Computed values

formula	symmetry	experiment	theory	remark	heat of formation [eV/atom]
ordered PbCdS1.5Te0.5	Pm	-	optB88-vdW	-	-0.5
CaMgSe2	R3m	-	AM05	-	-1.6
chalcostibite-type CuSbSe2	-	formation enthalpy -98.4 kJ/mol, or -0.255 eV per atom (at 298 K, by electromotive force measurements)	GGA-PBEsol	-	-0.2
Ca2NPtZn	P4/mmm	-	r²SCAN	-	-0.7
ordered IrBiTe0.25Se0.75	R3	-	GGA-PBEsol	-	-0.2
AlGaS2Se2Sr	Ama2	-	PBEsol+D3(BJ)	doubtful: it includes the strain energy of another functional's geometry	-1.3
Rh3AuAl4	P4/mmm	-	GGA-PBEsol	-	-0.9
GaIn4N6Sc	C2/m	-	GGA-PBEsol	-	-0.2
AgAlSc4Se8	P-42m	-	r2SCAN+SOC	-	-1.4
Ag4NbPt	F-43m	-	GGA-PBEsol	-	0.3
AgAl6Ba	P4/mmm	-	AM05	doubtful: it includes the strain energy of another functional's geometry	-0.1
ordered CdS0.25Se0.5Te0.25	R3m	-	r²SCAN	-	-0.7